DFT results

Crystal  Space group  Case  expt.  Theory  Remark  Result
Hf2TiCu3Ga3  Amm2  -  -  PET-OMat-S (machine-learned potential)  -  enthalpy of formation -0.3 eV/atom
NaBTiO<sub>4</sub>  I-4, #82  In substitutional on B, 1 in 5  -  PET-OMat-S (machine-learned potential)  -  energy of substitution 3.3 eV
Ga2SeS  R3m  I substituting for Se, 1 in 7  -  r2SCAN+D3(BJ)  -  theoretical widest gap in the density of states around E<sub>F</sub> 1.615 eV; theoretical energy gap between occupied and unoccupied states 0.000 eV
HgZnSTe  P63mc  Se substituting for Te, 1 in 8  -  r²SCAN  -  energy of substitution -0.4 eV
La2Ni3IrSn4  C222  Ga substituting for Sn (site 2 of 3), 1 in 12  -  PET-OMAD-S (machine-learned potential)  -  energy of substitution 0.1 eV
CsRb<sub>2</sub>Ag<sub>3</sub>As<sub>2</sub>  R-3m, #166  -  -  PET-MAD-S 1.6+D3(BJ) (machine-learned potential)  -  elastic tensor component C<sub>44</sub> 14.11 GPa; maximum phonon frequency at Γ (simulation cell) 233.9 cm⁻¹; ΔE<sub>mix</sub> vs. R-3m Cs<sub>3</sub>Ag<sub>3</sub>As<sub>2</sub> and R-3m Rb<sub>3</sub>Ag<sub>3</sub>As<sub>2</sub> -15.40 meV atom⁻¹; polycrystalline Poisson's ratio ν (Hill average) 0.306; isotropic aggregate V<sub>P</sub> 2.735 km/s; v<sub>t</sub> (polycrystal) 1.447 km/s
Ta3W3Mo2  Amm2  Nb substituting for Ta (next to 2 Mo, 2 Ta and 4 W), 1 in 12  -  r²SCAN  -  a 4.533 Å; lattice parameter b 9.070 Å; c-axis length 6.404 Å; average distance from the dopant site to its 8 nearest neighbors 2.772 Å; volumetric strain based on volume per atom 0.009 %
Zr6N  C2/m  As substituting for N, 1 in 4  -  MACE-MPA-0 (machine-learned potential)  -  energy of substitution 3.3 eV
BaSrSi  Pnma, #62  neutral missing Sr atom, 24-atom cell  -  r²SCAN  doubtful: the moment doesn't fit the electron count, so bands are partly filled on this k-mesh  theoretical widest gap in the density of states around E<sub>F</sub> 0.295 eV; theoretical energy gap between occupied and unoccupied states 0.000 eV
MgSc<sub>2</sub>Au<sub>4</sub>Al  R-3m, #166  Li substitutional on Mg, 1 in 4  -  r2SCAN+D3(BJ)-ATM  -  near-Fermi-level density of states (DOS, window half-width ≈ 0.4 eV) 0.430 states/eV per atom
ordered MgSe<sub>0.5</sub>Te<sub>0.5</sub>  P4/mmm, #123  (110) slab, 14.3 Å film  -  HSEsol  -  ionization potential (IP) 5.6 eV
Co<sub>12</sub>Al<sub>11</sub>CdSi<sub>6</sub>  P31m, #157  -  -  r²SCAN  -  near-Fermi-level density of states (DOS, window half-width ≈ 0.4 eV) 0.583 states/eV per atom
Hf2Zr3S7Se3  -  sheet  -  TASK  -  ionization potential (IP) 6.4 eV
Mg<sub>4</sub>Bi<sub>2</sub>N  I4/mmm, #139  -  -  LDA  doubtful: it includes the strain energy of another functional's geometry  enthalpy of formation -0.6 eV/atom
thortveitite-type indium germanate  -  -  band gap = 4.43 eV  HSE06  -  theoretical widest gap in the density of states around E<sub>F</sub> 3.869 eV; theoretical energy gap between occupied and unoccupied states 3.869 eV
Cd3Se2Te  Cc  (010) surface, 7.6 Å film  -  mTASK  -  theoretical band gap E<sub>g</sub> 2.6 eV
ScHfCu  -  (100) film, about 8 Å thick  -  LDA  -  near-Fermi-level density of states (DOS, window half-width ≈ 0.2 eV) 1.375 states/eV per atom
CaPS3  R-3  sheet, 3 layers  -  rVV10  -  electron band mass 0.78 m₀
In<sub>3</sub>Te  Pnma, #62  (001) slab, 12.9 Å film  -  r²SCAN  doubtful  near-Fermi-level density of states (DOS, window half-width ≈ 0.2 eV) 0.377 states/eV per atom
calcium metagermanate  C2/c, #15  -  CaGeO3 (Pnma): volume = 10.32 Å³/atom (diffraction)  rigid-ion Morse (force field)  -  volume 14 Å3/atom
Sc<sub>3</sub>Pd<sub>12</sub>Sb  P4/mmm, #123  neutral antisite Sb on the Pd sublattice (site 2 of 5), 32-atom cell  -  PBEsol  -  near-Fermi-level density of states (DOS, window half-width ≈ 0.4 eV) 0.522 states/eV per atom
ordered In<sub>0.5</sub>Ga<sub>0.5</sub>P  Cm, #8  (010) slab, 8.0 Å film  -  PBEsol  -  surface energy 0.7 J/m2
silver tricyanomethanide  Ima2, #46  Pt substitutional on Ag, 1 in 6  -  vdW-DF-cx  -  total magnetic moment per cell 1 Bohr magnetons; maximum local spin moment 0.510 Bohr magnetons
LiAgSO<sub>4</sub>  I-4, #82  (100) slab, 5.1 Å film  -  MS0  doubtful: it includes the strain energy of another functional's geometry  surface energy 0.3 J/m2
ordered Ba<sub>0.8</sub>Sr<sub>0.2</sub>Zn  P4/mmm, #123  (110) slab, 11.2 Å film  -  HSE06  -  theoretical band gap E<sub>g</sub> 0.0 eV
vanadium(III) fluoride  Pm-3m, #221  neutral vanadium interstitial, 32-atom cell  -  r²SCAN  -  maximum host-atom displacement Δr<sub>max</sub> 0.183 Å
Cd<sub>5</sub>Sn<sub>3</sub>Se<sub>8</sub>  R-3m, #166  neutral missing Cd atom (site 2 of 3), 32-atom cell  -  PBEsol  -  near-Fermi-level density of states (DOS, window half-width ≈ 0.4 eV) 0.213 states/eV per atom
MgLaZn<sub>2</sub>In  I-4m2, #119  -  -  r²SCAN  -  near-Fermi-level density of states (DOS, window half-width ≈ 0.4 eV) 0.499 states/eV per atom
KRhF<sub>6</sub>  -  slab cut parallel to the (11-20) plane, about 8 Å thick, with Cl for the outermost F  -  HSE06  -  ionization potential (IP) 7.6 eV
CaPb<sub>3</sub>Cu<sub>4</sub>As<sub>4</sub>F<sub>4</sub>  I4mm, #107  -  -  PET-MAD-S 1.6 (machine-learned potential)  -  bulk modulus 65 GPa
VMnGaC  P-3m1, #164  -  -  HSE06  -  near-Fermi-level density of states (DOS, window half-width ≈ 0.4 eV) 0.333 states/eV per atom; spin polarization near E<sub>F</sub> -6.70 %; maximum local spin moment 2.973 Bohr magnetons
Ga<sub>7</sub>AlP<sub>6</sub>As<sub>2</sub>  Cmm2, #35  neutral missing P atom (site 3 of 3), 32-atom cell  -  HSE06  doubtful  total magnetic moment per cell 0.000 Bohr magnetons; maximum local spin moment 0.000 Bohr magnetons